formula	symmetry	system	functional	remark	result	experimental value
Ti2Ge	P-62m, no. 189	-	DFT-r2SCAN	-	intrinsic resistivity at 300 K 36.3 μΩ cm	-
Ga2SbAs	Cm	-	DFT-r2SCAN	-	ω_max(Γ) of the simulation cell 258.8 1/cm; ΔE_mix vs. R-3m GaSb and R-3m GaAs 9.594 meV atom⁻¹	-
LuTiSi	P4/nmm, no. 129	at the lattice parameters of LuTiGe	DFT-r2SCAN	-	mean nearest-neighbour (NN) spacing 2.779 Å; ⟨d⟩ from the Si site to its 9 NNs 2.842 Å	-
PdCd	Pm-3m, no. 221	at the lattice parameters of PdIn	HSEsol	doubtful	mean magnitude of the group velocity on the Fermi surface 8.922 10⁵ m/s	-
ScAsS3Se	P1	on the lattice of GaAsS3Se	DFT-r2SCAN	-	computed energy gap 1.39 eV	-
zinc-blende NiN	-	-	DFT-HSE06	-	average volume per atom 9.7 Å^3/atom	-
hexagonal close-packed Rh	-	-	PET-OMAD-S (machine-learned potential)	-	single-crystal elastic constant C44 104.2 GPa; Poisson's ratio from the Hill-averaged bulk and shear moduli 0.306; longitudinal acoustic velocity (polycrystalline average) 6.140 km/s; transverse wave speed cT in a polycrystalline solid 3.244 km/s; elastic-constant Debye temperature TD 453.7 K	Rh (Fm-3m): Poisson's ratio 0.27, longitudinal speed of sound 6 km/s, transverse speed of sound 3470 m/s, Debye temperature 480 K (compiled low-temperature limit)
Ba2LaTaSe6	R-3, no. 148	-	MACE-MPA-0+D3(BJ) (machine-learned potential)	-	compression modulus 55 GPa	-
ScSbS2	P1, no. 1	-	rev-vdW-DF2	-	average volume per atom 24.9 Å^3/atom	-
NiPtCu8	P4/m, no. 83	+0.8% isotropic strain within the (001) plane	DFT-HSE06	-	computed energy gap 0.00 eV	-
CsAlSi	P6_3/mmc, no. 194	-	DFT (LDA)	-	single-crystal elastic constant C44 13.72 GPa; Poisson's ratio from the Hill-averaged bulk and shear moduli 0.231; longitudinal acoustic velocity (polycrystalline average) 4.404 km/s; transverse wave speed cT in a polycrystalline solid 2.604 km/s; elastic-constant Debye temperature TD 274.3 K	-
Nb2Si	P6_3/mmc, no. 194	-	PET-OMat-S (machine-learned potential)	-	average volume per atom 16.5 Å^3/atom	-
NbNi2	P6/mmm, no. 191	-	r2SCAN+rVV10	-	computed energy gap 0.00 eV	-
K3Au3P2	R-3m	-	DFT-PBEsol	-	computed lowest direct bandgap 1.058 eV	-
NaLi2AcP2	P-3m1, no. 164	-	PET-OMat-S (machine-learned potential)	-	average volume per atom 20.3 Å^3/atom	-
CuBiO4	I-4, no. 82	-	DFT-PBEsol	doubtful: the cell is unstable against strain in DFT	single-crystal elastic constant C11 84.94 GPa; single-crystal elastic constant C12 -14.35 GPa; single-crystal elastic constant C13 18.42 GPa; single-crystal elastic constant C33 51.98 GPa; single-crystal elastic constant C44 -1.17 GPa	-
Lu3Zn2Ga	P4/mmm, no. 123	-	r2SCAN+D3(BJ)-ATM	-	ΔHf -0.47 eV per atom	-
Ca2Cu2PAs	P-6m2, no. 187	-1.6% strain applied along the [1-100] axis	DFT-PBEsol	-	lowest Γ-point phonon frequency excluding acoustic modes (imaginary reported as negative) 90.13 1/cm	-
TiVGe	I4/mmm, no. 139	-	MACE-MPA-0 (machine-learned potential)	-	single-crystal elastic constant C44 78.08 GPa; Poisson's ratio from the Hill-averaged bulk and shear moduli 0.283	-
V3IrPt2	C2/m, no. 12	-	PET-OMat-S (machine-learned potential)	-	ΔHf -0.55 eV per atom	-
Pd5PtSn2	I4/mmm, no. 139	-	optB88-vdW	-	N(E) within ~0.4 eV of EF 0.418 states/eV per atom; ΔE_mix vs. Pm-3m Pt3Sn and Pm-3m Pd3Sn -10.41 meV atom⁻¹	-
HgCd2STe2	C2, no. 5	-	DFT-PBEsol	-	lowest Γ-point phonon frequency excluding acoustic modes (imaginary reported as negative) 29.33 1/cm	-
wurtzite BAs	-	-3% strain applied along the [0001] axis	PBEsol on HSE06 bands + spin-orbit coupling	doubtful	hole mobility at 300 K averaged over x, y and z 5209 cm² V⁻¹ s⁻¹; μp (∥ stress, 300 K) 3347 cm² V⁻¹ s⁻¹; mean hole mobility transverse to the applied stress at 300 K 6141 cm² V⁻¹ s⁻¹	-
SrS3	P-42_1m, no. 113	-	BEEF-vdW	-	compression modulus 35 GPa	-
ZrTaSn2S4Se4	C2/m, no. 12	-	DFT-HSE06	-	computed energy gap 0.00 eV	-
V3Mn	Cmmm, no. 65	-	DFT-HSE06	-	computed energy gap 0.00 eV	-
InAl3AsSb3	Amm2, no. 38	-	DFT-PBEsol	-	longitudinal acoustic velocity (polycrystalline average) 4.481 km/s; transverse wave speed cT in a polycrystalline solid 2.480 km/s; elastic-constant Debye temperature TD 267.9 K	-
BaMg2Cu	R3m	on the lattice of BaMg2Au	DFT-PBEsol	-	phonon-limited basal-plane resistivity at 300 K 23.30 μΩ cm; c-axis ρe-ph at 300 K 61.71 μΩ cm; dimensionless electron–phonon coupling λel-ph 0.478; electron MFP at 300 K 5.615 nm	-
Rb4Li2BiSb	Amm2, no. 38	-3% strain applied along the [001] axis	PET-OMat-S (machine-learned potential)	-	average volume per atom 41.0 Å^3/atom	-
CsTaTeO6	P312	-	MACE-MPA-0 (machine-learned potential)	-	single-crystal elastic constant C44 8.76 GPa; Poisson's ratio from the Hill-averaged bulk and shear moduli 0.298; longitudinal acoustic velocity (polycrystalline average) 3.635 km/s; transverse wave speed cT in a polycrystalline solid 1.949 km/s; elastic-constant Debye temperature TD 241.5 K	-
PbCuAgGeS3Se	P1	-	DFT-PBEsol	doubtful	electron band mass 0.43 m₀	-
GaB2P3	P3m1	-0.8% biaxial strain in the (0001) plane	DFT-PBEsol	-	average volume per atom 14.0 Å^3/atom	-